With GGA-PBEsol, we obtain for Rb<sub>2</sub>CdF<sub>2</sub>I<sub>2</sub> (I4/mmm) (remark: without LO-TO splitting) a highest zone-center phonon frequency of 201 cm⁻¹.

With GGA-PBEsol, we obtain for niobium nitride (Pm-3m) a volume of 13 Å³ per atom. When NbN (Fm-3m) is measured, the volume is 10.57 Å³/atom (diffraction).

Calculations on YPbGe (Pm) with rev-vdW-DF2 yield an energy of mixing from YGe2 and YPb2 in the Cmcm structure of 75.97 meV/atom.

With GGA-PBEsol, we obtain for Fe<sub>6</sub>SnGe (P4/mmm) (using the Fe<sub>6</sub>GaGe cell parameters) a net magnetic moment of 1.5 μB per atom.